DFT results

| compound | symmetry | case | theory | remark | formation energy from the elements [eV atom⁻¹] | experimental value |
|---|---|---|---|---|---|---|
| Zn2SSe | P3m1 | P3m1 order with 38% unlike pairs | DFT-PBE | - | -0.74 | - |
| TaRuCN | P-6 | - | DFT-PBEsol | - | 0.03 | - |
| Li₄CrVO₆ | C2/c | - | PBE+U | - | -2.41 | - |
| Cd3MgS2Se2 | P3m1 | - | MACE-MPA-0 (machine-learned potential) | - | -0.79 | - |
| NaBaZrBiO₆ | P4/nmm | - | DFT-PBE | - | -2.19 | - |
| Cd₄S₃Te | P3m1 | - | DFT-PBEsol | - | -0.52 | - |
| ScGaN₂ | P3m1 | - | SevenNet-0 (machine-learned potential) | - | -1.04 | - |
| PtPdMn₄ | R3̄m | - | PET-OMat-S (machine-learned potential) | not the ground state | 0.22 | - |
| Hf₄ZrN₅ | R3̄m | - | PET-MAD-S 1.6 (machine-learned potential) | - | -1.93 | - |
| Pb5Ge7 | C2 | - | PET-OMat-S (machine-learned potential) | doubtful: it relaxed to a cell whose proportions differ from the given one's by over 8% | 0.21 | - |
| LaFe₁₀Ga₃C | Fmm2 | - | DFT-PBE | - | -0.17 | - |
| MgZnO₂ | Pmn2₁ | - | DFT-PBEsol | doubtful: it includes the strain energy of another functional's geometry | -2.04 | - |
| MgNb₂O₆ | Pbcn | - | SevenNet-0+D3(BJ) (machine-learned potential) | - | -2.70 | formation enthalpy -2576 kJ/mol (powder, DSC heat of reaction of MgO with Nb2O5) |
| RbLaSi₄ | Pmmm | - | DFT-PBE | - | -0.20 | - |
| Fe₂Ni | Cmme | - | DFT (r2SCAN) | doubtful: it includes the strain energy of another functional's geometry | 0.01 | - |
| CoNi₃Si₄ | R3 | - | DFT (LDA) | doubtful: it includes the strain energy of another functional's geometry | -0.55 | - |
| Mg₃ZnO₄ | Cmmm | - | LAK | doubtful: it includes the strain energy of another functional's geometry | -2.68 | - |
| Hg₂SSe | P4̄m2 | - | PET-OMAD-S (machine-learned potential) | - | -0.19 | - |
| Ni₃AgCu₂Sn₂ | Pmm2 | - | PET-OMat-S (machine-learned potential) | - | -0.03 | - |
| Mn₃Zn₂Ga | P4/mmm | - | DFT-PBE | - | -0.02 | - |
| TaWSSe₃ | P3m1 | - | r2SCAN+rVV10 | doubtful: it includes the strain energy of another functional's geometry | -0.81 | - |
| WHf₂ReS₅Se₃ | Pm | - | rev-vdW-DF2 | doubtful: it includes the strain energy of another functional's geometry | -1.02 | - |
| NbP | P-6m2 | - | PET-OMAD-S (machine-learned potential) | - | -1.09 | - |
| BiI₃ | P3̄ | - | PBE+D3(BJ) | - | -0.77 | BiI3 (R-3): formation enthalpy -150.6 kJ/mol, or -0.3903 eV/atom (298.15 K, quoted from Cubicciotti) |